crystal  symmetry  case  theory  remark  calculated lowest direct bandgap [eV]  lab value
SrPbHf2O6  P4/mmm  -  HSE  -  4.533  -
SbSeI  Pnma  +1% [100] uniaxial strain  PBE0@PBE  -  2.631  -
W3MoS2Se6  P3m1  -  HSE06+D3(BJ)-ATM  -  1.834  -
K2PtC2  P-3m1  biaxial ε_∥ = +1%, (0001) plane  GLLB-SC  -  2.427  -
CaSO4  F-43m  +1% [111] uniaxial strain  RPBE  -  4.750  -
dolomite-type BaB2SnO6  -  using the BaB2TiO6 cell parameters  r²SCAN  -  5.124  -
M'-YTaO4  P2/c  +1% biaxial strain in the (010) plane  HSE06@PBE  -  6.296  unstrained YTaO4 (C2/c): band gap 5.0 eV (transmittance)
GeSi5N8  I-4  biaxial ε_∥ = +2%, (110) plane  HSE06@PBE  -  4.796  -
rock-salt CsCl  Fm-3m  +1% [111] uniaxial strain, lateral dimensions fixed  PW91  -  5.089  unstrained CsCl (CsCl type, Pm-3m): band gap 8.3 eV (mostly low-temperature values)
GeSi3  P-4m2  -  PBE0  -  1.936  -
NaYbS2  R-3m  -1% [0001] uniaxial strain  HSE  4f levels left out  4.338  -
AlTaO4  I41md  -  PBE0@PBE  -  5.318  -
CdZnW2O8  P2  -  r²SCAN  -  3.260  -
Sn3SiO8  R-3  biaxial ε_∥ = +3%, (10-10) plane  HSE06@PBE  -  1.898  -
NaBiF2Br2  P4mm  biaxial ε_∥ = +1%, (001) plane  PBE+D4  -  1.645  -
BAlN2  P-4m2  -  DFT-LDA  -  2.998  -
MgZnHf2O6  R3  -  GW (G0W0 from PBE)  -  6.268  -
rhombohedral double perovskite Ba2BiTaO6  -  -  HSE06@PBE  -  3.792  Ba2BiTaO6 (R-3): band gap 3.2 eV (film, 40 nm, optical absorption)
GeSi2  Cm  +1.6% [010] uniaxial strain  GFN1-xTB (tight binding)  -  0.394  -
PbTiO3  R3m  on the lattice of BaTiO3  PBE0  doubtful: the step to a band edge, which was taken from another method's bands, may not hold here  4.439  -
Al3B5N6P2  P3m1  -  HSE06@PBE  -  0.556  -
Mg6ZnO7  R-3m  -1% [11-20] uniaxial strain  r²SCAN  -  4.313  -
HfSn2SiO8  C2/m  -  GW (G0W0 from PBE)  -  3.723  -
GaIn2N3  Cmcm  -  rev-vdW-DF2  doubtful: the gap is so narrow that the bands may be crossed or inverted  0.018  -